Calculated properties

WO3 (R-3c)
functional: DFT-PBEsol
formation energy: -2.18 eV per atom
measured: WO3 (P21/c): formation enthalpy -199 kcal/mol, or -2.16 eV/atom

orthorhombic SnZrSe2S2 (Cmm2), 2/2 superlattice
functional: SCAN
remark: doubtful: it includes the strain energy of another functional's geometry
formation energy: -0.87 eV per atom

CuPt-type Ga2SbAs
functional: DFT (r2SCAN)
calculated band gap: 0.00 eV
measured: GaAs0.5Sb0.5 (alloy, F-43m): band gap 0.81 eV

SiSSe, two-dimensional crystal, bilayer, one layer rotated by 180°, Se directly above Se
functional: HSE06@PBE
calculated smallest direct gap: 1.966 eV

monoclinic Al2GaInAsP2Sb (Pm), 1/1 superlattice
functional: PET-MAD-S 1.6 (machine-learned potential)
shear modulus (Hill average): 33.61 GPa
Young's modulus (Hill average): 85.70 GPa
highest zone-centre vibration of the computed cell: 403.6 cm⁻¹
Poisson's ratio (Hill average): 0.275
Vickers hardness (empirical estimate): 5.076 GPa
longitudinal speed of sound in a polycrystal: 5.064 km/s

hexagonal SnCsP (P63mc)
functional: DFT (r2SCAN)
formation energy: -0.41 eV per atom

indium monotelluride (InTe), two-dimensional crystal, 2L, θ = 0°, Te-over-hollow registry
functional: hybrid DFT (HSE06)
remark: doubtful
electron affinity: 3.77 eV

wurtzite ZnTe (P63mc)
functional: HSE06@PBE
calculated band gap: 1.94 eV
measured: ZnTe (P63mc): band gap 2.3 eV (nanostructure, micro-photoluminescence of single nanowires at room temperature)

orthorhombic VTaHf2Li4 (Pmm2), 2/2 superlattice
functional: DFT-PBEsol
mean distance from V to its 12 nearest neighbours: 2.915 Å

trigonal Al3PAsSb (P3m1)
functional: PET-OMAD-S (machine-learned potential)
volume: 23.9 Å³ per atom

Ga2SeS, two-dimensional crystal, 2L, parallel, top-layer Se over bottom-layer S
functional: DFT (LDA)
remark: doubtful
electron affinity: 4.27 eV

tetragonal SnZrSrBaO6 (P4/mmm), 2/2 superlattice
functional: DFT-PBEsol
volume: 14.1 Å³ per atom